First-principles data

As measured, LiBGeO4 (I-4) has a static permittivity of 6.28 (polycrystal, 97% dense, Hakki-Coleman microwave resonator). DFT (r2SCAN) predicts that LiBGeO4 in I-4, no. 82 has an ε_s of 6.3.
As measured, AlF3 (R-3c) has a static permittivity of 6. DFT (PBEsol) gives α-AlF3 in R-3c an ε_s of 4.9.
When P3N5 (amorphous) is measured, the static permittivity is 4.4 (film, 298 K, plasma-deposited, independent of frequency). DFT (PBEsol) predicts that gamma-P3N5 in Imm2 (at 6 GPa) has an ε_s of 10.7.
DFT (r2SCAN) gives WSnO5 in Pmc2_1, no. 26 (-1% uniaxial strain along [001]) an ε_s of 8.2.
DFT (LDA) gives BiAgF4 in R-3m, no. 166 an ε_s of 16.2.
DFT (r2SCAN) predicts that CdMgSe2 in R3m, no. 160 (-1% biaxial strain in the (10-10) plane) has an ε_s of 8.0.
DFT (PBEsol) gives ZnMg2O3 in P-3m1, no. 164 (-1.6% uniaxial strain along [0001]) an ε_s of 13.9.
DFT (PBEsol) gives ScGaN2 in P3m1 an ε_s of 12.9.
PBE+D3(BJ) predicts that BaI2 in P-3m1, no. 164 has an ε_s of 6.1.
DFT (PBEsol) predicts that NaAgBr2 in R-3m, no. 166 has an ε_s of 9.3.
DFT (PBE) predicts that PbGe2SiO8 in P2, no. 3 (remark: doubtful) has an ε_s of 20.6.
In experiments on unstrained AlYO3 (phase not stated), the static permittivity is 16 (77 K, at 10 GHz). DFT (PBEsol) gives AlYO3 in R-3c, no. 167 (+3.38% shear strain between [0001] and [1-100]) (remark: doubtful) an ε_s of 52.2.
DFT (PBEsol) gives InGaAl2N4 in P-42m an ε_s of 10.1.
PBE+D3(BJ) predicts that ZrSn2S6 in P-3m1, no. 164 has an ε_s of 22.1.
As measured, unstrained AlN (wurtzite, P63mc) has a static permittivity of 9.14 (300 K, reflectivity). DFT (PBE) predicts that layered hexagonal AlN (+0.75% biaxial strain in the (10-10) plane) has an ε_s of 48.2.
DFT (PBEsol) predicts that SnGeO4 in Cmmm, no. 65 (+2% biaxial strain in the (001) plane, other dimensions held) (remark: doubtful) has an ε_s of 15.0.